First-principles data

Sm3OSF5 [Pm]
functional: G₀W₀@r²SCAN
remark: 4f levels left out
least direct gap by G0W0 from r2SCAN: 5.94 eV
excess of the least direct gap over the band gap by G0W0 from r2SCAN: 0.00 eV

SmHfF7 [P21]
functional: G₀W₀@r²SCAN
remark: 4f levels left out
least direct gap by G0W0 from r2SCAN: 11.57 eV
excess of the least direct gap over the band gap by G0W0 from r2SCAN: 0.03 eV

F4 Na1 Sm1 [P1]
functional: G₀W₀@r²SCAN
remark: 4f levels left out
least direct gap by G0W0 from r2SCAN: 11.83 eV
excess of the least direct gap over the band gap by G0W0 from r2SCAN: 0.04 eV

Bi3 O7 Sb1 [P-1], start: r²SCAN
functional: G₀W₀@r²SCAN
least direct gap by G0W0 from r2SCAN: 4.11 eV
excess of the least direct gap over the band gap by G0W0 from r2SCAN: 0.12 eV
experiment: band gap 2.71 eV (powder, UV-vis diffuse reflectance)

BeAl2Te4 [I-4], start: r²SCAN
functional: G₀W₀@r²SCAN
least direct gap by G0W0 from r2SCAN: 2.96 eV
excess of the least direct gap over the band gap by G0W0 from r2SCAN: 0.00 eV